Simulation summary

r2SCAN+D3(BJ) predicts that a (110)-oriented film of cadmium oxide (CdO) (~8 Å thick, outermost Cd replaced by Hg) (remark: doubtful) has a density of states within about 0.2 eV of the Fermi level of 0.239 states/eV per atom.
DFT-LDA predicts that a (001)-oriented film of Ba2 Ir1 O4 (with a thickness of about 13 Å, orientation given in the ordered crystal's own axes) has a work function of 2.36 eV.
GGA-PBEsol predicts that indium incorporated on the germanium sublattice (site 4 of 6) in Ge6 Pb1 Sn1 (P3m1) (1/24 substitution) (remark: doubtful: it includes the strain energy of another functional's geometry) has a substitution energy of 0.11 eV.
GGA-PBE gives tetragonal strontium titanate (I4/mcm) a mean electronic relative permittivity of 6.231 and a long-wavelength refractive index (mean over directions) of 2.496. As measured, SrTiO3 (Pm-3m) has an electronic permittivity of 5.8 (powder, infrared reflectivity fit). As measured, SrTiO3 (cubic, Pm-3m) has a refractive index of 2.38 (at 656.3 nm).
GGA-PBEsol predicts that the (11$\bar{2}$0) facet of lithium aluminum disulfide (LiAlS$_2$) (P3m1) (9.4 Å thick layer) has a surface energy of 0.33 J/m2.
GGA-PBEsol gives a (111)-oriented film of cobalt disilicide (CoSi$_2$) (~12 Å thick, outermost Si replaced by Cu) a density of states within about 0.2 eV of the Fermi level of 0.454 states/eV per atom.
PBE+D3(BJ) gives a two-dimensional (2D) nanosheet of Nb1 S2 Se2 W1 (Cm) (1-layer) a density of states within about 0.2 eV of the Fermi level of 0.552 states/eV per atom.
GGA-PBE predicts that Cd1 Li3 (Pm$\bar{3}$m) has a density of 2.973 g/cm³, a mean distance to the nearest neighbour of 2.974 Å, a lattice constant a of 4.206 Å, a mean distance from Li to its 12 nearest neighbours of 2.974 Å and a mean distance from Cd to its 12 nearest neighbours of 2.974 Å.
GGA-PBEsol predicts that Cs1 P2 S6 Tl1(100) (Imm2) (14.2 Å thick layer) has a theoretical band gap of 1.70 eV.
GGA-PBE predicts that Ni2 Si1 Te1 Y2(11$\bar{2}$0) (R3m) (4.3 Å thick layer) has an ionization energy of 2.47 eV.
HSE06@PBE predicts that a two-dimensional (2D) nanosheet of Hf4 S3 Se5 (Cm) (1-layer) has a theoretical smallest direct gap of 1.513 eV.
GGA-PBE predicts that silicon incorporated on the arsenic sublattice (site 3 of 3) in a sheet of As1 Ge2 P1 (with 11.1% silicon) has a net spin moment of the cell of 1 μB and a largest spin moment on one atom of 0.192 μB.
vdW-DF2 gives Ni1 Pd1 Si2(010) (Pmn2$_1$) (5.4 Å thick layer) a density of states within about 0.2 eV of the Fermi level of 0.648 states/eV per atom.
HSE06@PBE predicts that Al1 Ga1 O3(10$\bar{1}$1) (R$\bar{3}$) (8.1 Å thick layer) has a theoretical band gap of 4.36 eV. Experimentally, Al1 Ga1 O3 (alloy, R-3c) has a band gap of 6.45 eV (film, XPS energy-loss onset).
GGA-PBE gives Ru2 Ta1 Ti1(110) (P4/mmm) (8.8 Å thick layer) a mean distance to the nearest neighbour of 2.637 Å, a distance between the film's outermost nuclei of 6.757 Å and a shortest distance between two atoms of 2.565 Å.
r²SCAN predicts that a neutral tin vacancy defect (next to 6 Te) in Ge1 Se1 Sn2 Te2 (P3m1) (24-atom cell, chemical potentials of the pure elements) (remark: doubtful) has a defect formation energy of 0.67 eV.
GGA-PBEsol predicts that a neutral Si vacancy in GeSi2O6 (C2) (36-atom cell, from the pure elements) (remark: doubtful: it includes the strain energy of another functional's geometry) has a defect formation energy of 15.12 eV.
GGA-PBEsol predicts that Ag1 Mg3(0001) (P6$_3$/mmc) (9.7 Å thick layer) has a surface energy of 0.80 J/m2.
GGA-PBE predicts that In1 N4 Sc2 Y1(100) (I$\bar{4}$m2) (9.3 Å thick layer) (remark: doubtful: it includes the strain energy of another functional's geometry) has a surface energy of 0.92 J/m2.
DFT-LDA predicts that Ga1 In3 S4 (Cm) has a theoretical smallest direct gap of 0.760 eV.
GGA-PBE predicts that gold incorporated on the osmium sublattice in B2 TiOs (Pm$\bar{3}$m) (1/16 substitution) (remark: doubtful: it includes the strain energy of another functional's geometry) has a substitution energy of 1.62 eV.
GGA-PBE gives Al1 Ga2 N1 P2(100) (Imm2) (5.5 Å thick layer) an electron affinity of 4.72 eV.
PBEsol+D3(BJ) predicts that Ba1 Ge3(10$\bar{1}$1) (P6$_3$/mmc) (11.5 Å thick layer) has a density of states within about 0.2 eV of the Fermi level of 0.247 states/eV per atom.
DFT-LDA gives Al3 Co1(110) (P4/mmm) (3.9 Å thick layer) (remark: doubtful: it includes the strain energy of another functional's geometry) a surface energy of 1.87 J/m2.
GGA-PBEsol gives a neutral germanium vacancy defect in Ge1 Si5 (I$\bar{4}$m2) (supercell of 30 atoms, under germanium-rich conditions) a defect formation energy of 3.32 eV.
PET-OMAD-S (machine-learned potential) gives Cd3 Hg3 Se5 Te1 (P3m1) an elastic constant C44 of 11.52 GPa and a Poisson's ratio (Hill average) of 0.374.
PBE+D3 gives Ga2 Se1 Te1 (P3m1) a mean electron mass of 0.12 m_e.
r²SCAN predicts that Al4B4P5N3 (Imm2) (remark: doubtful: it includes the strain energy of another functional's geometry) has an energy of formation of -0.33 eV/atom.
r²SCAN predicts that the (100) surface of Si5C (I-4m2) (3.6 Å film, hydrogen-capped) has an ionization energy of 4.46 eV.
HSE predicts that Al1 Cd1 In1 O4(11$\bar{2}$0) (R3m) (8.4 Å thick layer) has an electron affinity of 4.29 eV.
GGA-PBEsol predicts that the (001) surface of diamond-cubic Ge (Fd-3m) (7.1 Å film, hydrogen-capped) has a distance between the film's outermost nuclei other than H of 5.590 Å and a shortest distance between two atoms other than H of 2.441 Å.
SevenNet-l3i5+D3(BJ) (machine-learned potential) gives the (001) surface of Ba2HfO4 (I4/mmm) (6.8 Å film) a surface energy of 0.72 J/m2.